{"formula": "fluorite-type cobalt disilicide", "xc": "B3LYP", "volume [Å³/atom]": 12.8, "measured": "volume = 12.87 Å³/atom (diffraction)"}